{"formula": "magnesium tantalum selenide (Mg4Ta2Se9)", "sg": "P-3c1", "xc": "SevenNet-0 (machine-learned potential)", "shear modulus (VRH average) [GPa]": 14.44, "VRH-averaged elastic modulus E [GPa]": 39.57, "elastic stiffness constant C11 [GPa]": 74.63, "elastic stiffness constant C12 [GPa]": 37.85, "elastic stiffness constant C13 [GPa]": 39.19, "elastic stiffness constant C33 [GPa]": 75.19}
{"formula": "titanium thallium nitride (Ti3TlN)", "sg": "Pm-3m", "xc": "PET-OMat-S (machine-learned potential)", "shear modulus (VRH average) [GPa]": 36.90, "VRH-averaged elastic modulus E [GPa]": 101.6, "elastic stiffness constant C11 [GPa]": 187.4, "elastic stiffness constant C12 [GPa]": 111.9, "elastic stiffness constant C44 [GPa]": 36.35, "ν_VRH": 0.377}
{"formula": "intermetallic MoCo2Ni", "sg": "Pmm2", "xc": "PET-OMat-S (machine-learned potential)", "shear modulus (VRH average) [GPa]": 93.84, "VRH-averaged elastic modulus E [GPa]": 242.8, "ν_VRH": 0.294, "polycrystalline longitudinal sound velocity [km/s]": 5.812, "polycrystalline shear wave velocity [km/s]": 3.142, "Debye temperature derived from elastic moduli [K]": 457.3}
{"formula": "simple cubic arsenic", "xc": "PET-OMAD-S (machine-learned potential)", "shear modulus (VRH average) [GPa]": 44.51, "VRH-averaged elastic modulus E [GPa]": 113.1, "elastic stiffness constant C11 [GPa]": 176.9, "elastic stiffness constant C12 [GPa]": 34.74, "elastic stiffness constant C44 [GPa]": 32.22, "ν_VRH": 0.271, "measured": "As (R-3m): Young's modulus 75.8 GPa"}
{"formula": "K2Be2AsBi", "sg": "P-6m2", "xc": "DFT-PBEsol", "shear modulus (VRH average) [GPa]": 24.81, "VRH-averaged elastic modulus E [GPa]": 59.94, "elastic stiffness constant C11 [GPa]": 99.70, "elastic stiffness constant C12 [GPa]": 28.19, "elastic stiffness constant C13 [GPa]": 7.71}
{"formula": "wurtzite indium monophosphide", "xc": "DFT-PBE", "shear modulus (VRH average) [GPa]": 31.33, "VRH-averaged elastic modulus E [GPa]": 80.07, "elastic stiffness constant C11 [GPa]": 105.4, "elastic stiffness constant C12 [GPa]": 42.65, "elastic stiffness constant C13 [GPa]": 30.93, "measured": "InP (F-43m): shear modulus 33 GPa, Young's modulus 86 GPa"}
{"formula": "intermetallic CaZn2Ga2", "sg": "P4/nmm", "xc": "SevenNet-l3i5 (machine-learned potential)", "shear modulus (VRH average) [GPa]": 14.99, "VRH-averaged elastic modulus E [GPa]": 41.38, "elastic stiffness constant C11 [GPa]": 74.15, "elastic stiffness constant C12 [GPa]": 44.42, "elastic stiffness constant C13 [GPa]": 49.18, "elastic stiffness constant C33 [GPa]": 89.74}
{"formula": "barium strontium tin oxide (Ba2SrSn3O9)", "sg": "P-3m1", "xc": "SevenNet-l3i5 (machine-learned potential)", "shear modulus (VRH average) [GPa]": 88.52, "VRH-averaged elastic modulus E [GPa]": 219.4, "ν_VRH": 0.239, "polycrystalline longitudinal sound velocity [km/s]": 6.245, "polycrystalline shear wave velocity [km/s]": 3.657, "Debye temperature derived from elastic moduli [K]": 495.9}
{"formula": "ordered HgSe0.5Te0.5", "sg": "R3m", "xc": "WC", "shear modulus (VRH average) [GPa]": 13.53, "VRH-averaged elastic modulus E [GPa]": 37.28, "elastic stiffness constant C33 [GPa]": 78.44, "elastic stiffness constant C44 [GPa]": 11.54, "polycrystalline shear wave velocity [km/s]": 1.312, "Debye temperature derived from elastic moduli [K]": 138.7}
{"formula": "InS (indium(II) sulfide)", "sg": "Fm-3m", "xc": "SevenNet-l3i5 (machine-learned potential)", "shear modulus (VRH average) [GPa]": 18.58, "VRH-averaged elastic modulus E [GPa]": 49.29, "elastic stiffness constant C11 [GPa]": 94.58, "elastic stiffness constant C12 [GPa]": 23.63, "elastic stiffness constant C44 [GPa]": 11.68, "ν_VRH": 0.326}
{"formula": "gallium yttrium nitride (GaYN2)", "sg": "P-4m2", "xc": "PET-OMat-S (machine-learned potential)", "shear modulus (VRH average) [GPa]": 34.63, "VRH-averaged elastic modulus E [GPa]": 94.75, "elastic stiffness constant C11 [GPa]": 211.4, "elastic stiffness constant C12 [GPa]": 52.67, "elastic stiffness constant C13 [GPa]": 97.98, "elastic stiffness constant C33 [GPa]": 156.1}
{"formula": "Cs2AgSbI6 (caesium silver antimony iodide)", "sg": "P4/mmm", "xc": "PET-OMAD-S (machine-learned potential)", "shear modulus (VRH average) [GPa]": 8.96, "VRH-averaged elastic modulus E [GPa]": 23.30, "elastic stiffness constant C11 [GPa]": 43.25, "elastic stiffness constant C12 [GPa]": 10.67, "elastic stiffness constant C13 [GPa]": 9.77, "elastic stiffness constant C33 [GPa]": 30.64}
{"formula": "cubic perovskite caesium calcium fluoride", "xc": "DFT-PBEsol", "shear modulus (VRH average) [GPa]": 29.32, "VRH-averaged elastic modulus E [GPa]": 74.43, "elastic stiffness constant C11 [GPa]": 108.2, "elastic stiffness constant C12 [GPa]": 26.57, "elastic stiffness constant C44 [GPa]": 23.45, "measured": "shear modulus 30.6 GPa (Voigt average of measured elastic constants), C11 102 GPa, C12 25.3 GPa, C44 25.5 GPa"}
{"formula": "Zr2WMo3N6", "sg": "P3m1", "xc": "PET-OMat-S (machine-learned potential)", "shear modulus (VRH average) [GPa]": 192.5, "VRH-averaged elastic modulus E [GPa]": 473.8, "elastic stiffness constant C11 [GPa]": 469.0, "elastic stiffness constant C12 [GPa]": 155.3, "elastic stiffness constant C13 [GPa]": 194.1, "elastic stiffness constant C33 [GPa]": 661.1}
{"formula": "Hg2Cd4Se3Te3", "sg": "P3m1", "xc": "DFT-PBEsol", "remark": "doubtful", "shear modulus (VRH average) [GPa]": 12.63, "VRH-averaged elastic modulus E [GPa]": 34.70, "elastic stiffness constant C11 [GPa]": 62.44, "elastic stiffness constant C12 [GPa]": 41.42, "elastic stiffness constant C13 [GPa]": 32.33, "elastic stiffness constant C33 [GPa]": 74.98}
{"formula": "ordered Cd0.5Hg0.5Se0.5Te0.5", "sg": "P3m1", "xc": "DFT-r2SCAN", "shear modulus (VRH average) [GPa]": 12.69, "VRH-averaged elastic modulus E [GPa]": 34.76, "elastic stiffness constant C11 [GPa]": 63.71, "elastic stiffness constant C12 [GPa]": 39.56, "elastic stiffness constant C13 [GPa]": 30.13, "elastic stiffness constant C33 [GPa]": 71.02}
{"formula": "GeTiO4", "sg": "Cmmm", "case": "on the lattice of GeSiO4", "xc": "rigid-ion Morse (force field)", "shear modulus (VRH average) [GPa]": 191.7, "VRH-averaged elastic modulus E [GPa]": 498.6, "ν_VRH": 0.300, "polycrystalline longitudinal sound velocity [km/s]": 10.80, "polycrystalline shear wave velocity [km/s]": 5.770, "Debye temperature derived from elastic moduli [K]": 927.1}
{"formula": "ordered Ca0.5Sr0.5HfO3", "sg": "Pmm2", "xc": "DFT-PBE", "shear modulus (VRH average) [GPa]": 56.38, "VRH-averaged elastic modulus E [GPa]": 148.5, "ν_VRH": 0.317, "polycrystalline longitudinal sound velocity [km/s]": 5.583, "polycrystalline shear wave velocity [km/s]": 2.891}
{"formula": "intermetallic TaMnRhAl", "sg": "F-43m", "xc": "PET-OMat-S (machine-learned potential)", "shear modulus (VRH average) [GPa]": 117.7, "VRH-averaged elastic modulus E [GPa]": 297.6, "elastic stiffness constant C11 [GPa]": 373.9, "elastic stiffness constant C12 [GPa]": 127.8, "elastic stiffness constant C44 [GPa]": 114.3, "ν_VRH": 0.264}
{"formula": "scandium aluminum antimonide (ScAl2Sb3)", "sg": "P-6m2", "xc": "PET-OMAD-S (machine-learned potential)", "shear modulus (VRH average) [GPa]": 23.13, "VRH-averaged elastic modulus E [GPa]": 62.12, "elastic stiffness constant C11 [GPa]": 92.65, "elastic stiffness constant C12 [GPa]": 51.02, "elastic stiffness constant C13 [GPa]": 51.83, "elastic stiffness constant C33 [GPa]": 96.98}
{"formula": "Al2GaN2As", "sg": "P3m1", "xc": "PET-OMat-S (machine-learned potential)", "shear modulus (VRH average) [GPa]": 45.34, "VRH-averaged elastic modulus E [GPa]": 120.1, "elastic stiffness constant C11 [GPa]": 162.6, "elastic stiffness constant C12 [GPa]": 61.29, "elastic stiffness constant C13 [GPa]": 97.05, "elastic stiffness constant C33 [GPa]": 220.4}
{"formula": "rhombohedral lanthanum aluminium oxide", "xc": "DFT-PBE", "shear modulus (VRH average) [GPa]": 91.92, "VRH-averaged elastic modulus E [GPa]": 235.8, "relative energy E_rel (reference: I4/mcm structure) [meV atom⁻¹]": -0.59}
{"formula": "MgFeF4", "sg": "Cmmm", "xc": "DFT-PBE", "shear modulus (VRH average) [GPa]": 36.39, "VRH-averaged elastic modulus E [GPa]": 96.06, "maximum local spin moment [μ_B]": 3.701}
{"formula": "FePtB2", "sg": "Amm2", "xc": "PET-OMat-S (machine-learned potential)", "shear modulus (VRH average) [GPa]": 72.79, "VRH-averaged elastic modulus E [GPa]": 197.7}
{"formula": "Ga3PAsSb", "sg": "Imm2", "xc": "PET-MAD-S 1.6 (machine-learned potential)", "shear modulus (VRH average) [GPa]": 39.84, "VRH-averaged elastic modulus E [GPa]": 98.43, "ν_VRH": 0.235, "empirically predicted hardness H_V [GPa]": 6.015, "polycrystalline longitudinal sound velocity [km/s]": 4.761, "polycrystalline shear wave velocity [km/s]": 2.801}
{"formula": "wurtzite ZnS", "sg": "P63mc", "xc": "DFT-PBE", "shear modulus (VRH average) [GPa]": 32.66, "VRH-averaged elastic modulus E [GPa]": 84.85, "elastic stiffness constant C11 [GPa]": 116.4, "elastic stiffness constant C12 [GPa]": 52.42, "elastic stiffness constant C13 [GPa]": 39.62, "measured": "shear modulus 33.3 GPa (single crystal), Young's modulus 87.3 GPa (single crystal), C11 131.2 GPa, C12 59 GPa (single crystal, ultrasonic), C13 50.9 GPa"}
{"formula": "Te (tellurium)", "sg": "P4/mmm", "xc": "PET-MAD-S 1.6 (machine-learned potential)", "shear modulus (VRH average) [GPa]": 8.88, "VRH-averaged elastic modulus E [GPa]": 25.07, "ν_VRH": 0.412, "polycrystalline longitudinal sound velocity [km/s]": 3.018, "polycrystalline shear wave velocity [km/s]": 1.166, "Debye temperature derived from elastic moduli [K]": 123.4, "measured": "Te (A8, P3121): shear modulus 16.7 GPa; Te (P3121): Young's modulus 41.2 GPa (291 K), Debye temperature 152 K (calorimetric, low-temperature limit); Te (P3221): transverse speed of sound 1.41 km/s (polycrystal, 98% dense, ultrasonic pulse-echo); Te (hexagonal, P3121): Poisson's ratio 0.33, longitudinal speed of sound 2610 m/s (293 K)"}
{"formula": "Sn3SeTe2", "sg": "P-3m1", "xc": "DFT-PBEsol", "shear modulus (VRH average) [GPa]": 30.65, "VRH-averaged elastic modulus E [GPa]": 76.25, "elastic stiffness constant C11 [GPa]": 89.22, "elastic stiffness constant C12 [GPa]": 22.82, "elastic stiffness constant C13 [GPa]": 37.87, "elastic stiffness constant C33 [GPa]": 71.25}
{"formula": "Al3PSb2", "sg": "Imm2", "case": "on the lattice of Ga3PSb2", "xc": "r2SCAN+D3(BJ)", "shear modulus (VRH average) [GPa]": 38.17, "VRH-averaged elastic modulus E [GPa]": 97.45, "ν_VRH": 0.277, "polycrystalline longitudinal sound velocity [km/s]": 5.640, "polycrystalline shear wave velocity [km/s]": 3.134}
{"formula": "scandium tin silicide (ScSn3Si4)", "sg": "Pm-3m", "xc": "MACE-MPA-0 (machine-learned potential)", "shear modulus (VRH average) [GPa]": 17.25, "VRH-averaged elastic modulus E [GPa]": 47.62, "elastic stiffness constant C11 [GPa]": 138.5, "elastic stiffness constant C12 [GPa]": 30.26, "elastic stiffness constant C44 [GPa]": 5.97}
{"formula": "yttrium indium nitride (Y2InN3)", "sg": "I4/mmm", "xc": "DFT-PBEsol", "shear modulus (VRH average) [GPa]": 110.5, "VRH-averaged elastic modulus E [GPa]": 272.0, "elastic stiffness constant C11 [GPa]": 318.6, "elastic stiffness constant C12 [GPa]": 76.05, "elastic stiffness constant C13 [GPa]": 102.7}
{"formula": "yttrium gallium aluminum nitride (YGa2Al3N6)", "sg": "Cm", "xc": "PET-OMat-S (machine-learned potential)", "shear modulus (VRH average) [GPa]": 78.41, "VRH-averaged elastic modulus E [GPa]": 202.2, "ν_VRH": 0.289, "polycrystalline longitudinal sound velocity [km/s]": 7.681, "polycrystalline shear wave velocity [km/s]": 4.184, "Debye temperature derived from elastic moduli [K]": 604.4}